With r²SCAN, we obtain for rhombohedral Pb3Sn2S2Se3 (space group R3m) a V/N of 27.5 Å³ per atom.
With PBEsol, we obtain for LaAuSi (space group I-4m2) (remark: without LO-TO splitting) a top zone-centre optical mode of 370 cm⁻¹.
Calculations on rhombohedral InSc3SeTe5 (space group R3m) with LDA yield a V/N of 27.1 Å³ per atom.
Calculations on rhombohedral In3Al2P3N2 (space group R3m) with r²SCAN yield a V/N of 19.2 Å³ per atom.
Calculations on IrSnSe (space group P21/c) with SevenNet-0+D3(BJ) (machine-learned potential) yield a lowest q = 0 optical phonon frequency ν_opt (minus sign if imaginary) of 48.46 cm⁻¹.
With MACE-MPA-0+D3(BJ) (machine-learned potential), we obtain for Cu4Sn2Se3STe2 (space group P1) (remark: without LO-TO splitting) a top zone-centre optical mode of 295 cm⁻¹.
Calculations on hexagonal KBrF2 (space group P63/mmc) with PET-MAD-S 1.6 (machine-learned potential) yield an elastic modulus C11 of 31.87 GPa, an elastic modulus C12 of 13.18 GPa, an elastic modulus C13 of 16.26 GPa, an elastic modulus C33 of 30.85 GPa and an elastic modulus C44 of -3.43 GPa.
Calculations on monoclinic InGaB2As3Sb (space group Cm) with r²SCAN-L (remark: doubtful: it includes the strain energy of another functional's geometry) yield a heat of formation of 0.06 eV per atom.
With DD-RSH-CAM, we obtain for hexagonal YFI2 (space group P63/mmc) a calculated energy band gap of 4.47 eV.
With PBEsol, we obtain for wurtzite magnesium telluride (+3% biaxial strain in the (0001) plane) a V/N of 34.4 Å³ per atom. In the lab, unstrained MgTe (P63mc) shows a volume of 33.00 Å³/atom (diffraction).
With r²SCAN, we obtain for orthorhombic Ba2Br5 (space group Ibam) (-2.25% biaxial strain in the (001) plane) a density of states N(E) averaged over approximately EF ± 0.4 eV of 0.247 states/eV per atom, an E_strained − E_unstrained of 6.284 meV per atom and a ⟨σ∥⟩ (tension positive) of -1.410 GPa.
With mBJ, we obtain for trigonal MgCd2Zn5S8 (space group P3m1) a directionally averaged hole effective mass (harmonic mean) of 0.895 m_0.